Simulation summary

orthorhombic YbPaO$_{3}$ (space group Pnma) / r2SCAN / calculated density: 9.92 g/cm³ / energy relative to competing phases: 116 meV atom⁻¹ / crystal binding energy relative to isolated atoms: 6.86 eV per atom
calciborite (CaB2O4) (space group Pccn) / r2SCAN / ΔE$_{f}$: -2.93 eV per atom; vs observed: CaB2O4 (orthorhombic, Pbcn): formation enthalpy = -2031 kJ/mol, or -3.007 eV/atom
triclinic Bi$_{7}$CoO$_{6}$(BO$_{3}$)$_{4}$ (space group P1) / r²SCAN+rVV10 (remark: the magnetic order is undecided) / magnetization M: 0.00 μB/atom
tetragonal HfZn$_{3}$ (space group I4/mmm) / r2SCAN / shear modulus G: 43 GPa / E-modulus: 115 GPa
rhombohedral Ag$_{4}$TaSb$_{3}$O$_{12}$ (space group R3m) / r2SCAN / shear modulus G: 73 GPa / E-modulus: 189 GPa
tetragonal Mn$_{3}$RuH (space group P4/mmm) / r2SCAN / magnetization M: 0.89 μB/atom
Cs3OsO4 (space group I4/mmm) / r2SCAN / mean atomic volume: 23.2 Å³/atom
monoclinic Ni$_{3}$GaAs$_{3}$ (space group Cm) / r²SCAN+rVV10 / ΔE$_{f}$: -0.28 eV per atom
tetragonal Nb$_{2}$Mn (001) (space group P4$_{2}$/mnm) / r2SCAN / vacuum work function: 3.86 eV
Ir6Ge (space group P63/mmc) / r2SCAN / calculated density: 20.39 g/cm³ / energy relative to competing phases: 191 meV atom⁻¹ / crystal binding energy relative to isolated atoms: 6.57 eV per atom / density of states at the Fermi level: 0.91 per eV per atom
tetragonal ZnBeSe$_{2}$ (space group I$\bar{4}$2d), compare: mixture / BEEF-vdW / BEEF-vdW formation energy: -0.737 eV per atom / Bayesian error estimate for the energy of formation (BEEF-vdW): 0.112 eV per atom / uncertainty in the energy above the competing-phase mixture: 8 meV atom⁻¹ / fraction of ensemble samples in which its formation from the competing phases is energetically favourable: 5 %
rhombohedral ordered Sn$_{0.25}$Ge$_{0.5}$Si$_{0.25}$ (space group R$\bar{3}$m) / r2SCAN / mean atomic volume: 25.1 Å³/atom
trigonal BaZnO$_{2}$ (barium zinc oxide) (space group P3$_{1}$21) / the RPA on the volume (on r²SCAN's orbitals) / V$_{RPA}$: 16.85 Å³/atom; vs observed: volume = 17.00 Å³/atom (diffraction)
triclinic InCrBr$_{7}$ (space group P$\bar{1}$) / r²SCAN+U+rVV10 / ΔE$_{f}$: -0.85 eV per atom
triclinic Tm$_{4}$FeVO$_{10}$ (space group P1) / r²SCAN+U (remark: 4f moments left out) / magnetization M: 0.00 μB/atom
triclinic PtWSe$_{3}$ (space group P$\bar{1}$) / r²SCAN+rVV10 / calculated density: 9.44 g/cm³ / energy relative to competing phases: 106 meV atom⁻¹ / crystal binding energy relative to isolated atoms: 4.94 eV per atom / density of states at the Fermi level: 0.03 per eV per atom
Na2La2TiV3O12 (space group R32) / r2SCAN / bulk modulus: 199 GPa
CuSO4·5H2O (space group P-1) / r²SCAN+rVV10 / mean atomic volume: 8.3 Å³/atom; vs observed: volume = 8.55 Å³/atom (295 K, diffraction)
tetragonal ordered Hg$_{0.25}$Cd$_{0.25}$Zn$_{0.5}$Te (space group I$\bar{4}$2m) / r²SCAN+rVV10 / bulk modulus: 47 GPa
triclinic NiCO$_{3}$·5H$_{2}$O (space group P$\bar{1}$) / r²SCAN+rVV10 / calculated density: 2.30 g/cm³ / energy relative to competing phases: 27 meV atom⁻¹ / crystal binding energy relative to isolated atoms: 4.08 eV per atom
orthorhombic Zn$_{3}$InAlN$_{4}$ (space group Pca2$_{1}$) / r2SCAN / calculated density: 5.98 g/cm³ / energy relative to competing phases: 42 meV atom⁻¹ / crystal binding energy relative to isolated atoms: 3.64 eV per atom / density of states at the Fermi level: 0.01 per eV per atom
monoclinic GdGaO$_{2}$ (space group P2$_{1}$/m) / r2SCAN (remark: the magnetic order is undecided) / magnetization M: 0.00 μB/atom
orthorhombic Tl$_{4}$In$_{2}$TeSe$_{4}$ (space group Cmc2$_{1}$) / HSE06+D3 / ΔE$_{f}$: -0.47 eV per atom
rhombohedral Co$_{4}$Sn (space group R$\bar{3}$m) / r2SCAN / bulk modulus: 150 GPa
LaYHfSe5 (space group P21/c) / r²SCAN+rVV10 / calculated density: 6.96 g/cm³ / energy relative to competing phases: 23 meV atom⁻¹ / crystal binding energy relative to isolated atoms: 5.59 eV per atom
tetragonal NaSbN$_{2}$ (space group I$\bar{4}$2d) / HSE06 / theoretical bandgap energy: 2.53 eV
rhombohedral TaTcO$_{6}$ (space group R3) / a learned potential, on a structure that the potential relaxed and DFT didn't / volume of the MLFF-optimized structure without DFT optimization: 12.94 Å³/atom / ΔE$_{f}$ with both energy and relaxation from an ML potential instead of DFT: -1.906 eV per atom / energy relative to competing phases from a machine-learning potential, on a geometry optimized with the potential but not with DFT: 134 meV atom⁻¹
monoclinic Pd$_{3}$SnO$_{5}$ (space group C2/c) / r²SCAN+rVV10 / calculated density: 7.69 g/cm³ / energy relative to competing phases: 211 meV atom⁻¹ / crystal binding energy relative to isolated atoms: 4.30 eV per atom
monoclinic LiCrO$_{2}$ (lithium chromite) (space group C2/c) / a learned potential, on a structure that the potential relaxed and DFT didn't / volume of the MLFF-optimized structure without DFT optimization: 8.43 Å³/atom / ΔE$_{f}$ with both energy and relaxation from an ML potential instead of DFT: -2.348 eV per atom / energy relative to competing phases from a machine-learning potential, on a geometry optimized with the potential but not with DFT: 48 meV atom⁻¹; vs observed: LiCrO2 (R-3m): volume = 8.76 Å³/atom (diffraction)
monoclinic Ba$_{2}$Bi$_{2}$OSe$_{4}$ (space group C2/m) / r2SCAN / mean atomic volume: 30.9 Å³/atom
monoclinic Ag$_{2}$Be$_{2}$SnS$_{5}$ (space group P2$_{1}$) / r²SCAN+rVV10 / magnetization M: 0.00 μB/atom
tetragonal Hf$_{2}$Nb$_{3}$S$_{2}$ (space group I4/mmm) / r2SCAN / shear modulus G: 50 GPa / E-modulus: 127 GPa